Task: estimate the DFT-LDA result for Ti3Ir2CuGaAl2 (Amm2, orthorhombic) (remark: doubtful: it includes the strain energy of another functional's geometry).
Answer: ΔHf -0.70 eV per atom

Q: What does HSE06 hybrid DFT give for MnCoPtNi (Pmmm) (+1.5% biaxial strain in the (001) plane, other dimensions held)?
A: The net magnetization is 1.89 Bohr magnetons per atom.

In the lab, NbN (hexagonal epsilon-NbN, P63/mmc) at ambient pressure shows a Poisson's ratio of 0.272 (ceramic, 300 K, ultrasonic interferometry), a longitudinal speed of sound of 8.77 km/s (ceramic, 300 K, ultrasonic interferometry), a transverse speed of sound of 4.91 km/s (ceramic, 300 K, ultrasonic interferometry) and a Debye temperature of 738 K (ceramic, 300 K, from elastic constants, ultrasonic interferometry).
Q: What does r2SCAN meta-GGA give for WC-type NbN (P-6m2) (at 5 GPa)?
A: The elastic stiffness coefficient c33 is 842.6 GPa, the elastic stiffness coefficient c44 is 238.5 GPa, the Voigt-Reuss-Hill Poisson ratio ν_VRH is 0.227, the polycrystalline longitudinal sound velocity is 8.971 km s⁻¹, the transverse sound velocity vt of the polycrystalline aggregate is 5.331 km s⁻¹ and the θD from the mean sound velocity is 797.5 K.

Q: What does PBEsol+DMFT give for Cu3Au-type MnPt3?
A: The maximum long-time d-shell magnetic moment in the paramagnetic phase is 3.959 Bohr magnetons and the maximum instantaneous local moment of a d shell is 4.066 Bohr magnetons.

Q: What does r2SCAN meta-GGA give for In2Al5Sb4As3 (R3m, rhombohedral) (1 GPa) (remark: without LO-TO splitting)?
A: The highest Γ-point phonon frequency is 375 cm^-1.

Task: estimate the PET-MAD-S 1.6 (machine-learned potential) result for Ca2Ag3 intermetallic (P-3m1, trigonal).
Answer: minimum optical phonon frequency ω_min at the Γ point (imaginary modes negative) 64.16 cm^-1

Q: What does DFT (PBEsol) give for magnesium zinc cadmium telluride (MgZnCd3Te5) (P1, triclinic)?
A: The GH is 14.99 GPa, the Hill Young's modulus EH is 40.16 GPa, the largest normal-mode wavenumber at the simulation cell's Brillouin-zone center is 246.8 cm^-1, the MgZn4Te5–MgCd4Te5 mixing energy (I-4 endmembers as reference) is 1.476 meV/atom, the Voigt-Reuss-Hill Poisson ratio ν_VRH is 0.339 and the polycrystalline longitudinal sound velocity is 3.374 km s⁻¹.

Q: What does AM05 give for Zr2ZnAl intermetallic (I4/mmm, tetragonal)?
A: The minimum optical phonon frequency ω_min at the Γ point (imaginary modes negative) is 153.0 cm^-1.

Q: What does SOGGA give for titanium iron sulfide (Ti2Fe3S4) (Cm, monoclinic)?
A: The DOS within ~0.4 eV of EF is 0.714 states/eV per atom, the spin polarization near the Fermi level is -27.30 %, the maximum atom-resolved spin moment is 2.049 Bohr magnetons and the Ti5S4–Fe5S4 mixing energy (I4/m endmembers as reference) is 35.14 meV/atom.

Task: estimate the AM05 result for potassium sodium niobium oxide (K2NaNbO8) (I-42m, tetragonal).
Answer: ΔHf -1.53 eV per atom

Task: estimate the DFT (PBEsol) result for Cd2YPO6 (R-3, rhombohedral) (remark: without LO-TO splitting).
Answer: highest Γ-point phonon frequency 785 cm^-1

Q: What does r2SCAN meta-GGA give for lead cadmium sulfide (Pb4CdS5) (R-3m, rhombohedral)?
A: The atomic volume is 25.3 A^3/atom.

Q: What does SOGGA give for SnGe3 (R-3m)?
A: The DOS within ~0.2 eV of EF is 0.053 states/eV per atom.

Task: estimate the BLYP result for VPd2Cu intermetallic (P4/mmm, tetragonal).
Answer: ΔHf -0.19 eV per atom

Task: estimate the r2SCAN meta-GGA result for TaPt5 intermetallic (Cmmm, orthorhombic) (2 GPa).
Answer: atomic volume 15.4 A^3/atom

Task: estimate the HSE06 hybrid DFT result for low-temperature orthorhombic NaCN (Pmmn, orthorhombic).
Answer: atomic volume 16.2 A^3/atom